formula  space group  system  method  remark  atomic volume [Å3/atom]  experiment
Mg1 O2 Zn1  P4/mmm, #123  -  SevenNet-l3i5+D3(BJ) (machine-learned potential)  -  9.7  -
α-tantalum  -  -  LDA  -  17.3  volume 18.01 Å³/atom (diffraction)
VF2  P42/mnm  -0.5% biaxial strain in the (001) plane  MACE-MPA-0 (machine-learned potential)  -  12.9  unstrained VF2 (P42/mnm): volume 12.44 Å³/atom (diffraction)
Ga2 Ru1 Sc1  Fm3̄m, #225  -  r2SCAN  -  15.3  -
As1 Nb2 P1  Imm2, #44  biaxial ε∥ = +2%, (001) plane  PBE  -  17.2  -
cubic strontium titanate  Pm3̄m, #221  biaxial ε∥ = -1.5%, (001) plane  rigid-ion Morse (force field)  -  11.9  unstrained SrTiO3 (Pm-3m): volume 11.91 Å³/atom (diffraction)
Mg1 Pb1  Pmma, #51  biaxial ε∥ = +1.5%, (001) plane  EAM (force field)  doubtful: it relaxed to a cell whose proportions differ from the given one's by over 8%  26.1  -
Ga2 N5 Sc2 Y1  Imm2, #44  under uniaxial strain of +1.6% in the [001] direction  PET-OMAD-S+D3(BJ) (machine-learned potential)  -  11.1  -